Calculated properties

HfZrGe2O8 (I-4m2), -1.5% biaxial strain in the (100) plane
functional: PBEsol
strain energy per atom: 8.212 meV/atom
average in-plane stress (σ$_{xx}$ + σ$_{yy}$)/2 (tensile > 0): -7.719 GPa

SrTiPt2Ga (I-4m2), -1% biaxial strain in the (001) plane
functional: r2SCAN-L
V/N: 20.2 Å³ per atom

ordered Ti$_{0.5}$Zr$_{1.5}$Ga (Fmm2, no. 42)
functional: r2SCAN
electron-phonon resistivity at 300 K: 49.8 uOhm cm

YZrAs$_2$ (yttrium zirconium arsenide) (C2/m, no. 12)
functional: HSE06
computed VBM–CBM gap: 0.00 eV

SiO2 (P6322)
functional: rigid-ion Morse (force field)
remark: doubtful
V/N: 17.0 Å³ per atom
measured: SiO2 (P3121): volume 12.56 Å³/atom (diffraction)

intermetallic CaRu$_2$Al$_3$ (P4/mmm, no. 123)
functional: OFR2
V/N: 16.2 Å³ per atom

Ge$_3$LaSi$_2$ (Imm2, no. 44)
functional: PBEsol
speed of sound (longitudinal, polycrystalline): 4.990 km s⁻¹
v$_t$ (polycrystal): 2.865 km s⁻¹
Debye temperature derived from elastic moduli: 351.6 K

Fe$_3$CoS$_4$ (iron cobalt sulfide) (I$\bar{4}$2m, no. 121)
functional: PBEsol+SOC
remark: doubtful: it includes the strain energy of another functional's geometry
formation energy referenced to the P4/nmm phases of FeS and CoS: -37.12 meV/atom

V2Ni (Fmmm), +2% biaxial strain in the (010) plane
functional: optB86b-vdW
V/N: 12.4 Å³ per atom

Ge$_2$PbSi$_5$ (I$\bar{4}$2m, no. 121)
functional: AM05
ΔH$_f$: 0.16 eV per atom

ordered Si$_{0.5}$Ge$_{0.125}$Sn$_{0.375}$ (Cm, no. 8)
functional: HSE06
V/N: 25.5 Å³ per atom

intermetallic Co$_2$Fe (C2/c, no. 15), uniaxial strain ∥ [010]: -1.2%
functional: vdW-DF2
net magnetization: 1.87 μ_B/atom

Mn$_4$Pt$_4$BiSb$_3$ (manganese platinum bismuth antimonide) (P$\bar{4}$3m, no. 215)
functional: PBEsol
frequency of the lowest Γ-point optical mode (negative values denote imaginary frequencies): 67.97 cm⁻¹

intermetallic Rh$_3$PtAl$_4$ (P4/mmm, no. 123)
functional: PBEsol+DMFT
largest persistent d-electron local moment in the paramagnet: 0.067 Bohr magnetons
largest instantaneous d-electron local moment: 1.125 Bohr magnetons
mass enhancement m*/m: 1.079

ThSi2-type Si$_2$Y, (110) plane strained biaxially by +3%, remaining dimensions unchanged
functional: r2SCAN
mean NN distance: 2.621 Å
smallest first-neighbour distance of yttrium: 3.068 Å
maximum first-shell Y–neighbour separation r$_{max}$: 3.229 Å

MnNi5 (Cmmm)
functional: PBEsol
speed of sound (longitudinal, polycrystalline): 6.219 km s⁻¹
v$_t$ (polycrystal): 3.417 km s⁻¹
Debye temperature derived from elastic moduli: 515.5 K